Simulation summary

[MACE-MPA-0 (machine-learned potential)] tetragonal CaPtP (I4_1md): compression modulus = 99 GPa
[optB88-vdW] trigonal Cs2LiRhF6 (P-3m1): softest optical mode frequency at q = 0 (negative if unstable) = 55.68 1/cm
[TM] ScAlN2 (C2/m), +1% uniaxial strain along [100]: theoretical VBM–CBM gap = 0.76 eV
[r2SCAN] hexagonal Hf4ZnO2S (P-6m2): ΔH_f = -1.50 eV/atom
[r2SCAN] Co8N (Fm-3m), +4.5% shear strain between [001] and [110]: DOS near E_F (about ±0.2 eV) = 0.764 states/eV per atom, near-E_F spin polarization = -68.16 %, maximum atom-resolved spin moment = 2.093 μB, strain energy E_s = 7.944 meV per atom, shearing stress (τ) = 5.516 GPa
[PBEsol] tetragonal SrMg2Bi2 (I4/mmm): V/N = 30.2 Å3/atom
[HSE06] AgAlSe2 (R-3m): theoretical VBM–CBM gap = 1.80 eV; vs measured: AgAlSe2 (chalcopyrite, I-42d): band gap 2.55 eV
[PET-MAD-S 1.6 (machine-learned potential)] triclinic Li2InAlSeS3 (P1), -0.8% equibiaxial strain in (001): softest optical mode frequency at q = 0 (negative if unstable) = 91.79 1/cm
[r2SCAN] B11 TiAg (P4/nmm): unit cell dimension a = 2.900 Å, lattice constant c = 8.150 Å, crystal density = 7.548 g/cm³, mean nearest-neighbour distance = 2.844 Å; vs measured: a = 4.11 Å (tP4)
[HSE06] orthorhombic Hf3BN2 (Immm), -2.25% equibiaxial strain in (001): V/N = 11.9 Å3/atom
[r2SCAN+D3(BJ)-ATM] MgIn2SiN4 (I-42m) (remark: without LO-TO splitting): maximum zone-center phonon frequency (no LO-TO splitting) = 782 1/cm
[r2SCAN] Mg3Ni2Cu (Cmmm): V/N = 14.2 Å3/atom
[PET-OMat-S (machine-learned potential)] Cs2TeCl4I2 (I4/mmm), at 3 GPa: V/N = 32.9 Å3/atom
[r2SCAN] monoclinic CaZrF6 (C2/m): softest optical mode frequency at q = 0 (negative if unstable) = 17.00 1/cm, ε_∞ (isotropic average) = 1.898, zero-frequency electronic refractive index (directional average) = 1.378
[r2SCAN] hexagonal ScZrCu2Ga2 (P-6m2): ρ_0 × λ (∥ c) = 10.18 10⁻¹⁶ Ω m²
[optB88-vdW] Ta2Te (P4/nmm): ΔH_f = -0.16 eV/atom
[r2SCAN] L10 AuCu, under uniaxial strain of -0.8% in the [001] direction (remark: doubtful: the k-mesh, or the interpolation on it, may be too coarse): strain energy E_s = 0.441 meV per atom, uniaxial normal stress (compression negative) = -0.656 GPa
[HSE06] K2CdGeO4 (I-4): theoretical VBM–CBM gap = 4.06 eV
[HSE06] tetragonal BaRh2GaAs (I4mm), -0.5% equibiaxial strain in (100): V/N = 21.0 Å3/atom
[r2SCAN] hexagonal LuCd2 (P6/mmm): theoretical VBM–CBM gap = 0.00 eV
[PBEsol] Sr4Au2N (I4/mmm): DOS near E_F (about ±0.2 eV) = 0.466 states/eV per atom, modulus of rigidity (Hill average) = 17.83 GPa, VRH Young's modulus = 46.60 GPa, single-crystal elastic constant C11 = 77.83 GPa, single-crystal elastic constant C12 = 13.00 GPa, single-crystal elastic constant C13 = 27.75 GPa
[PBEsol] cubic Pb2AlTaO6 (Fm-3m): single-crystal elastic constant C44 = 110.0 GPa, Poisson's ratio from the Hill-averaged bulk and shear moduli = 0.279, aggregate compressional wave velocity V_P = 5.664 km/s, transverse sound velocity v_t of the polycrystalline aggregate = 3.136 km/s, Debye temperature from elastic constants = 454.4 K
[PBEsol] BaIn2TeSe3 (C2): ε(0) = 12.7
[SevenNet-l3i5+D3(BJ) (machine-learned potential)] orthorhombic Bi2SiO5 (Cmc2_1), +1.2% shear deformation between [001] and [010]: strain energy E_s = 0.314 meV per atom, shearing stress (τ) = 0.601 GPa
[MS2] rhombohedral BaAgAl2 (R-3m): DOS near E_F (about ±0.2 eV) = 0.779 states/eV per atom, Fermi-surface average of v_F = 4.249 10⁵ m/s
[optB88-vdW] monoclinic Rb2PdAsP (P2_1/m): theoretical VBM–CBM gap = 0.96 eV
[HSEsol] tetragonal Hf3TiCN2 (I4mm): theoretical VBM–CBM gap = 0.00 eV
[r2SCAN] monoclinic Cd6S2Te3Se (Cm): ΔH_f = -0.64 eV/atom
[PBEsol] rhombohedral CuInS2 (R3m): ΔH_f = -0.45 eV/atom; vs measured: CuInS2 (I-42d): formation enthalpy -221.7 kJ/mol, or -0.5744 eV/atom
[PET-OMAD-S+D3(BJ) (machine-learned potential)] monoclinic YLu2F3Br6 (C2/m), under uniaxial strain of +0.5% in the [001] direction: softest optical mode frequency at q = 0 (negative if unstable) = 32.92 1/cm
[r2SCAN] trigonal HfTiSi2C4 (P3m1): directional harmonic mean hole mass ⟨1/m_h*⟩⁻¹ = 1.597 m_0
[LDA] orthorhombic TaNb3Ru4 (Imm2) (remark: doubtful: it includes the strain energy of another functional's geometry): ΔH_f = -0.20 eV/atom